Li2GaBS4 (I-4) / PBEsol0 / calculated smallest direct gap 4.588 eV
carbon (C) (Fd-3m, No. 227), under biaxial strain of -1.5% in the (110) plane / DFT-PBEsol / calculated smallest direct gap 5.352 eV; vs measured: unstrained C (diamond, Fd-3m): smallest direct gap 7.02 eV (single crystal, 295 K, reflectance)
Na2RuZnC6N6 (Fm-3m, No. 225) / WC / calculated smallest direct gap 3.292 eV
SrCa2As2 (P-3m1), +2.4% biaxial strain in the (0001) plane, other dimensions held / DFT-r2SCAN / calculated smallest direct gap 2.035 eV
KLi2F3 (Immm) / DD-r²SCANH+SOC / calculated smallest direct gap 13.51 eV
InGaSSe (C2/m) / GW (G0W0 from r²SCAN) / calculated smallest direct gap 2.508 eV
scandium vanadate (ScVO4) (Cmcm, No. 63) / r²SCAN+D3(BJ) / calculated smallest direct gap 3.474 eV; vs measured: ScVO4 (I41/amd): optical gap 3.49 eV (77 K, lowest band of the luminescence excitation spectrum)
ordered Ga0.8Al0.2P0.6Sb0.4 (R3m, No. 160) / DFT-HSE06 / calculated smallest direct gap 0.361 eV / hole mass (harmonic mean over directions) 0.183 m_e
MgTlF3 fluoroperovskite, pressurized to 4 GPa / M06-SX / calculated smallest direct gap 5.548 eV
beta-tellurium trioxide, under biaxial strain of -0.8% in the (10-10) plane / HSE03 / calculated smallest direct gap 2.834 eV
Zn3S2Te (P3m1), -1.5% biaxial strain in the (0001) plane / DFT-r2SCAN / calculated smallest direct gap 0.704 eV
SrSnV2O8 (P-3m1), -4.5% biaxial strain in the (11-20) plane, other dimensions held / DFT-HSE06 / calculated smallest direct gap 5.133 eV
ordered Sc0.25Ga0.5Al0.25N (P2/m, No. 10) / DFT-HSE06 / calculated smallest direct gap 3.328 eV
AgRhSnS4 (Imma, No. 74) / GW (G0W0 from r²SCAN) / calculated smallest direct gap 1.751 eV
Cu2CdSiS2Te2 (Fmm2), at 2 GPa / HSE12s / calculated smallest direct gap 1.322 eV
RuAsP (Pmn21, No. 31), under biaxial strain of +3% in the (001) plane / DFT-HSE06 / calculated smallest direct gap 1.383 eV
Be2SnGeAs4 (I-4), -1% biaxial strain in the (001) plane / GLLB-SC / calculated smallest direct gap 1.418 eV
strontium peroxide (SrO2) (Cmcm, No. 63), -1% [100] uniaxial strain / r²SCAN+D4 / calculated smallest direct gap 3.365 eV
tialite (aluminum titanate) / DFT-HSE06 / calculated smallest direct gap 5.007 eV
Cs5CuO2Te (P4/mmm, No. 123) / RS-DDH / calculated smallest direct gap 2.901 eV
ordered Hf0.25Zr0.75S0.25Se1.75 (P3m1, No. 156) / GW (G0W0 from r²SCAN) / calculated smallest direct gap 1.855 eV
Zn6SeSTe4 (I222) / r²SCAN+rVV10 / calculated smallest direct gap 1.007 eV
zincblende beryllium telluride, +1.5% biaxial strain in (111), no Poisson relaxation / DFT-HSE06 / calculated smallest direct gap 4.287 eV; vs measured: unstrained BeTe (F-43m): smallest direct gap 4.2 eV
Cd4Se3Te (Cm) / HISS / calculated smallest direct gap 1.625 eV